According to DFT-PBEsol, InAgPdAu (Pmmm, #47) has a bulk modulus B of 141 GPa.
At the AM05 level, MoVN₂ (Pnnm, #58) (in the NbMoN₂ lattice) shows an electronic density of states near the Fermi level (within about 0.2 eV) of 0.559 states/eV per atom.
At the DFT-r2SCAN level, MnCo2Ge (Fm-3m) (+1.6% uniaxial strain along [111]) (remark: without LO-TO splitting) shows a top zone-centre optical mode of 284 cm-1.
In experiments on SnO2 (P42/mnm), the volume is 11.91 Å³/atom (diffraction). According to rigid-ion Morse (force field), tetragonal rutile tin dioxide has a mean atomic volume of 12.0 A^3/atom.
At the DFT-PBEsol level, CoTi₂N (Cmcm, #63) shows an electronic density of states near the Fermi level (within about 0.4 eV) of 0.864 states/eV per atom and a highest zone-center phonon frequency of the computed cell of 605.6 cm-1.
According to PET-OMat-S (machine-learned potential), Cu3AsSe2S2 (Cmm2) has a mean atomic volume of 20.3 A^3/atom.
According to HSE06+D3, VYS₄ (P1̄, #2) has a largest V–ligand distance in the first coordination shell of 2.155 angstrom.
Experimentally, WS2 (3R, R3m) at ambient pressure has an optical gap of 2.07 eV. According to DFT (LDA), 3R-tungsten disulfide (under 2 GPa) has a calculated band-gap energy of 0.82 eV.
At the DFT-r2SCAN level, V₃Ta₂CN₄ (P3m1, #156) shows a ρ of 10.06 g/cm3, an average nearest-neighbor distance of 2.123 angstrom, an a-axis lattice constant of 2.851 angstrom, a unit-cell parameter c of 13.66 angstrom and a ⟨d_NN⟩ (V site, 6-fold coordination) of 2.106 angstrom.
According to PET-OMat-S (machine-learned potential), ordered Si₀.₅Ge₀.₂₅Sn₀.₂₅ (P3m1, #156) (under biaxial strain of -3% in the (101̄0) plane) has a mean atomic volume of 23.7 A^3/atom.
Experiment gives unstrained NiSi (Pnma) a band gap of 0 eV (a metal, no gap). According to MVS, nickel monosilicide (P2₁3, #198) (in the NiGe lattice) has a calculated band-gap energy of 0.00 eV.
According to DFT-HSE06, MAX-phase GaZr₂C (remark: doubtful: it includes the strain energy of another functional's geometry) has a total-energy difference E − E_R3m of -32.92 meV per atom.
At the r2SCAN+rVV10 level, Sr3GeO5 (P-43m) shows a formation energy from the elements of -2.81 eV per atom.
At the DFT-PBEsol level, Ni2SiO4 (Fd-3m) (+0.8% biaxial strain in the (110) plane) shows a total magnetic moment per atom of 0.57 Bohr magnetons per atom.
According to HSEsol, ordered SrSe₀.₅Te₀.₅ (R3̄m, #166) has a calculated minimum direct energy gap of 3.082 eV.
At the DFT-r2SCAN level, Al₄In₂Ag₃Li₃Se₁₂ (I4̄, #82) shows a mean atomic volume of 24.9 A^3/atom.
According to Stillinger-Weber (force field), ordered ZnS₀.₆Se₀.₂Te₀.₂ (Imm2, #44) (remark: without LO-TO splitting) has a top zone-centre optical mode of 446 cm-1.
At the DFT (LDA) level, CaCdO2 (P4/mmm) (remark: doubtful: it includes the strain energy of another functional's geometry) shows a ΔE_mix vs. Fm3̄m CaO and Fm3̄m CdO of -18.67 meV per atom.
At the DFT-PBEsol level, Mg₅BaP₄ (P3̄m1, #164) (+0.75% [11̄00] uniaxial strain) shows a static dielectric constant ε_0 of 19.8.
At the r2SCAN+rVV10 level, NiFePt₂Ca₄N₂ (I4/mmm, #139) shows a total magnetic moment per atom of 0.20 Bohr magnetons per atom.
At the PBEsol+SOC level, Co6In2CN (Fm-3m) shows an electronic density of states near the Fermi level (within about 0.4 eV) of 0.900 states/eV per atom, a largest local magnetic moment (spin contribution) of 0.777 μ_B and a largest absolute orbital contribution to an atom's magnetic moment of 0.041 μ_B.
According to DFT-HSE06, AuB4 (R-3m) has a calculated band-gap energy of 0.00 eV.
At the LAK level, Ir₃Cr (Pm3̄m, #221) (under biaxial strain of +1.5% in the (110) plane) shows an electronic density of states near the Fermi level (within about 0.2 eV) of 0.657 states/eV per atom, an average Fermi velocity of 5.887 10⁵ m/s, a spin polarisation in the vicinity of the Fermi level of 42.78 % and a largest local magnetic moment (spin contribution) of 2.715 μ_B.
At the DFT-PBEsol level, ordered BaRh₂GaAs₀.₅P₀.₅ (Amm2, #38) shows an electronic density of states near the Fermi level (within about 0.4 eV) of 0.336 states/eV per atom, a modulus of rigidity (Hill average) of 45.47 GPa, an aggregate Young's modulus Y (VRH) of 112.8 GPa, a highest zone-center phonon frequency of the computed cell of 364.7 cm-1, a ΔE_mix vs. I4mm BaRh₂GaAs and I4mm BaRh₂GaP of 1.562 meV per atom and a Poisson's ratio (Hill) of 0.240.
At the DFT-PBEsol level, AlIrHfCa (F4̄3m, #216) shows a mean atomic volume of 17.6 A^3/atom.
According to Stillinger-Weber (force field), Cd3Hg2Zn3S8 (P3m1) (at 4.5 GPa) has a softest optical mode frequency at q = 0 (negative if unstable) of 29.70 cm-1.
At the DFT-r2SCAN level, GaTaHfC (P3̄m1, #164) shows a mean atomic volume of 15.1 A^3/atom.
According to DFT-HSE06, MgBeHg2S4 (I-42m) has a softest optical mode frequency at q = 0 (negative if unstable) of 43.32 cm-1.
In the lab, Si0.5Ge0.5 (alloy, amorphous) shows an optical gap of 1.45 eV (film, hydrogenated a-Si,Ge:H, about 50 at.% Ge, glow discharge, Tauc plot). At the DFT-HSE06 level, ordered Si₀.₅Ge₀.₅ (P6₃/mmc, #194) shows a calculated band-gap energy of 0.00 eV.
According to optB88-vdW, Sc₃CuN₂S₂ (P4̄m2, #115) (in the CuIn₃N₂S₂ lattice) has a calculated band-gap energy of 0.35 eV.
According to DFT-r2SCAN, HfIn₂O₅ (Cmcm, #63) has a softest optical mode frequency at q = 0 (negative if unstable) of 77.54 cm-1, an average κ_L at 300 K of 7.484 W/mK and an average lattice thermal conductivity of the isotopically pure crystal at 300 K of 7.493 W/mK.
At the r2SCAN+D3(BJ)-ATM level, MgVBr4 (P2/m) shows a calculated band-gap energy of 2.24 eV.